Simulation summary

Q: What does PBE give for Co2AgSn [#225] (remark: not the ground state)?
A: The volume is 14.7 Å³ per atom.

Task: estimate the PBEsol result for YLuSi2O7 [C2] (at 4.5 GPa) (remark: without LO-TO splitting).
Answer: highest zone-center phonon frequency 1090 cm⁻¹

Task: estimate the PBEsol result for NiO [#166].
Answer: elastic constant C44 102.0 GPa, largest spin moment on one atom 1.289 μB, Poisson's ratio (Hill average) 0.347, longitudinal speed of sound in a polycrystal 6.765 km/s, transverse speed of sound in a polycrystal 3.277 km/s and elastic Debye temperature 532.2 K
Experiment gives it an ordered moment of 2 μB (rhombohedral, for Ni, neutron diffraction), a Poisson's ratio of 0.28 (single crystal, 298 K, Voigt-Reuss-Hill average of measured pseudocubic elastic constants), a longitudinal speed of sound of 6.58 km/s (trigonal, single crystal, 296 K, Hill average from single-crystal constants, ultrasonic pulse), a transverse speed of sound of 3.614 km/s (trigonal, single crystal, 300 K, Hill average from single-crystal constants, ultrasonic pulse) and a Debye temperature of 571.8 K (trigonal, single crystal, 300 K, from elastic constants, ultrasonic pulse).

Task: estimate the PBEsol result for NaCl-type SnSe (-1.5% [001] uniaxial strain).
Answer: lowest optical phonon at the zone centre (negative if imaginary) 40.68 cm⁻¹

Task: estimate the HSE06 result for KSrLaTeO6 [F-43m] (on the lattice of AgSrLaTeO6).
Answer: computed band gap 4.90 eV

Task: estimate the PBEsol result for CoNiGeSi [#26].
Answer: density of states within about 0.2 eV of the Fermi level 0.333 states/eV per atom

Task: estimate the PBE result for BaB6 [Pm-3m].
Answer: volume 11.1 Å³ per atom
In experiments on it, the volume is 11.11 Å³/atom (diffraction).

Q: What does PBE give for Nb2CN [#166] (under biaxial strain of +1.5% in the (10-10) plane)?
A: The density of states within about 0.2 eV of the Fermi level is 0.317 states/eV per atom and the mean Fermi velocity is 7.095 10⁵ m/s.

Q: What does PW91 give for W5Nb [#65]?
A: The density of states within about 0.2 eV of the Fermi level is 0.435 states/eV per atom.

Q: What does PBE+D3(BJ) give for Cd4S3Se [#160] (+2% biaxial strain in (0001), no Poisson relaxation)?
A: The hole mass (harmonic mean over directions) is 0.294 m_e.

Task: estimate the LDA result for V3GeN [#63] (under 2.5 GPa pressure).
Answer: density of states within about 0.2 eV of the Fermi level 0.764 states/eV per atom

Q: What does LDA give for BiSb3Se6 [#160]?
A: The bulk modulus is 48 GPa.

Task: estimate the SevenNet-0 (machine-learned potential) result for Na6BiSbO8 [#3].
Answer: shear modulus (Hill average) 36.74 GPa and Young's modulus (Hill average) 92.37 GPa

Q: What does MACE-MPA-0 (machine-learned potential) give for BeO [#136]?
A: The formation energy is -2.89 eV per atom.
When BeO (P63mc) is measured, the formation enthalpy is -611 kJ/mol (from combustion enthalpy of the element).

Task: estimate the r2SCAN result for TlScF4 [#123] (+3% [001] uniaxial strain).
Answer: computed smallest direct gap 4.900 eV

Q: What does Stillinger-Weber (force field) give for Cd7S5Se2 [#119]?
A: The bulk modulus is 59 GPa.

Q: What does SevenNet-l3i5 (machine-learned potential) give for MnGeO4 [Cmmm] (remark: not the ground state)?
A: The bulk modulus is 229 GPa.

Task: estimate the PET-MAD-S 1.6 (machine-learned potential) result for Tl3ClBr2 [#187] (+2.4% biaxial strain in (0001), no Poisson relaxation).
Answer: lowest optical phonon at the zone centre (negative if imaginary) 19.71 cm⁻¹

Task: estimate the PBE result for WO3 [#113].
Answer: computed band gap 1.27 eV
Experimentally, WO3 (monoclinic) has a band gap of 2.6 eV (approximate value).

Q: What does non-SCC DFTB (tight binding) give for coesite (SiO2) [#15] (under biaxial strain of -1.5% in the (001) plane)?
A: The volume is 10.8 Å³ per atom.
In the lab, unstrained SiO2 (C2/c) shows a volume of 11.39 Å³/atom (diffraction).

Q: What does HSE06@PBE give for CsSbP2O8 [P-3] (-0.8% uniaxial strain along [0001])?
A: The computed band gap is 5.05 eV.

Task: estimate the r2SCAN result for ScAlN2 [R-3m].
Answer: lowest optical phonon at the zone centre (negative if imaginary) 173.8 cm⁻¹

Task: estimate the PBE result for NiW3 [#225].
Answer: shear modulus (Hill average) 48.86 GPa, Young's modulus (Hill average) 138.2 GPa, elastic constant C11 278.4 GPa, elastic constant C12 261.7 GPa, elastic constant C44 125.7 GPa and Poisson's ratio (Hill average) 0.414

Task: estimate the PBE result for Ba3Ti2SnO9 [#65] (-1.2% [100] uniaxial strain).
Answer: volume 13.4 Å³ per atom